Simulation summary

## SnSi2CGe2 (P3m1, trigonal)
DFT-PBEsol results
remark: doubtful: the cell's symmetry or starting geometry may have kept it from a lower structure
a: 3.731 angstrom
c: 9.594 angstrom
mass density: 4.769 g/cm^3
average nearest-neighbor distance ⟨d_NN⟩: 2.213 angstrom

## In3Ga2AlSb6 (P3m1, trigonal)
hybrid DFT (HSE06) results
remark: doubtful: the step to a band edge, which was taken from another method's bands, may not hold here
calculated band gap: 0.16 eV

## ordered W0.5Mo0.5Te2, two-dimensional structure
HSE06@PBE results
calculated band gap: 1.68 eV

## Rb2WO4 (C2/m, monoclinic), +0.75% isotropic strain within the (001) plane
PET-MAD-S 1.6+D3(BJ) (machine-learned potential) results
energy difference ΔE with respect to the unstrained lattice: 0.444 meV atom⁻¹
avg. in-plane stress (+ = tension): 0.464 GPa

## Hf4CdSnC2 (P-6m2, hexagonal)
WC results
electronic density of states near the Fermi level (within about 0.2 eV): 0.341 states/eV per atom

## Sr2RuNbO6 (I4/m, tetragonal)
DFT-PBE results
electronic density of states near the Fermi level (within about 0.2 eV): 0.338 states/eV per atom
spin polarization near the Fermi level: -85.89 %
maximum site-projected spin moment: 0.767 μ_B

## ordered Ga0.5Al0.5P0.5Sb0.5 (Pmm2, orthorhombic), -2% isotropic strain within the (010) plane
DFT (LDA) results
energy difference ΔE with respect to the unstrained lattice: 8.753 meV atom⁻¹
avg. in-plane stress (+ = tension): -2.964 GPa

## Zn2HfSnO6 (P21/c, monoclinic), -1.5% isotropic strain within the (010) plane
DFT-PBEsol results
longest Sn bond length in the first coordination shell: 2.093 angstrom
strain along the (010) plane normal: 1.211 %

## LaBiLu2O6 (P-3m1, trigonal)
SevenNet-0 (machine-learned potential) results
formation enthalpy: -3.00 eV atom⁻¹

## Sr2ZrTiO6 (P4/mmm), at 5 GPa
DFT-PBE results
frequency of the lowest Γ-point optical mode (negative values denote imaginary frequencies): -244.3 cm-1

## In4As3N (P-43m, cubic)
GFN1-xTB (tight binding) results
mean atomic volume: 24.6 Å^3/atom

## Ni3SeO6 (R3, rhombohedral), +1% isotropic strain within the (10-10) plane
DFT-PBEsol results
remark: not the ground state
c: 13.55 angstrom
mass density: 6.017 g/cm^3
average nearest-neighbor distance ⟨d_NN⟩: 1.914 angstrom
shortest Se–X distance (X in the first shell): 1.842 angstrom
longest Se bond length in the first coordination shell: 1.947 angstrom
strain along the (10-10) plane normal: -0.860 %

## Mo2CoNiP2 (P-62m, hexagonal), under 4.5 GPa
DFT-PBE results
volumetric strain: -1.742 %

## InS, two-dimensional structure, uniaxial strain ε_yy = +1.6%, y in-plane and ⊥ shortest lattice vector
PET-MAD-S 1.6 (machine-learned potential) results
energy difference ΔE with respect to the unstrained lattice: 1.472 meV atom⁻¹
uniaxial stress as force per unit width (positive for tension): 0.890 N/m

## AuSn2 (Pbca), +1.5% biaxial strain in the (001) plane
DFT (LDA) results
electronic density of states near the Fermi level (within about 0.4 eV): 0.400 states/eV per atom

## SnPtS2Se2 (Pm, monoclinic), under 2 GPa
PBE+D3(BJ) results
frequency of the lowest Γ-point optical mode (negative values denote imaginary frequencies): 94.45 cm-1

## Cu4NH (P-43m, cubic), ε_biax = +2.4% in the (001) plane, all other strains zero
DFT-PBEsol results
frequency of the lowest Γ-point optical mode (negative values denote imaginary frequencies): -31.70 cm-1

## MoSSe, two-dimensional structure
DFT-PBEsol results
remark: doubtful
ionisation energy: 5.31 eV

## HfSnGe2O8 (Cmm2, orthorhombic)
MACE-MPA-0+D3(BJ) (machine-learned potential) results
B_0: 195 GPa

## ordered W0.5Mo0.5SeTe (P-6m2, hexagonal)
optB88-vdW results
remark: doubtful: the gap is so narrow that the bands may be crossed or inverted
calculated minimum direct band gap: 0.043 eV

## Hf3SnO8 (Pmm2, orthorhombic)
DFT-PBE results
calculated band gap: 2.87 eV

## Ag5CuSn2 (Pm, monoclinic)
DFT-PBEsol results
formation enthalpy: -0.02 eV atom⁻¹

## Pt2GaBi (Pmmn), -3% biaxial strain in the (001) plane
SCAN results
calculated band gap: 0.00 eV

## SiSn (F-43m), -1% uniaxial strain along [111]
revPBE results
remark: doubtful: the gap is so narrow that the bands may be inverted
directional harmonic mean hole mass ⟨1/m_h*⟩⁻¹: 0.041 m_e

## ordered Zn0.5Hg0.5Se0.5Te0.5 (R3m, rhombohedral), -3% isotropic strain within the (10-10) plane
PET-MAD-S 1.6 (machine-learned potential) results
mean atomic volume: 28.1 Å^3/atom

## ordered Hf0.5Zr0.5N (P4/nmm, tetragonal), -3.6% isotropic strain within the (110) plane
PW91 results
electronic density of states near the Fermi level (within about 0.4 eV): 0.287 states/eV per atom

## ordered W0.5Mo0.5Se2 (P-6m2, hexagonal), ε_biax = +2.4% in the (0001) plane, all other strains zero
GFN1-xTB (tight binding) results
calculated band gap: 0.73 eV
measured: W0.5Mo0.5Se2 (monolayer, P63/mmc): optical gap = 1.65 eV (monolayer, 12 K, photoluminescence)

## MnCu3 (Cmmm, orthorhombic), ε_[010] = -1.5%, uniaxial
DFT-PBEsol results
remark: not the ground state
mean atomic volume: 11.9 Å^3/atom

## ordered AlP0.25Sb0.25As0.5 (I-4, tetragonal), +1.6% isotropic strain within the (110) plane
MACE-MPA-0 (machine-learned potential) results
energy difference ΔE with respect to the unstrained lattice: 5.341 meV atom⁻¹
avg. in-plane stress (+ = tension): 2.192 GPa

## BiSbSeTe2 (R3m, rhombohedral)
PET-MAD-S 1.6+D3(BJ) (machine-learned potential) results
mean atomic volume: 31.7 Å^3/atom

## LaYNb2O8 (C2, monoclinic), +3.38% [001]/[010] shear strain
HSE06@PBE results
calculated minimum direct band gap: 5.778 eV

## In (Pm-3m, cubic)
DFT-PBEsol results
mean atomic volume: 27.3 Å^3/atom
measured: In (I4/mmm): volume = 26.14 Å³/atom (diffraction)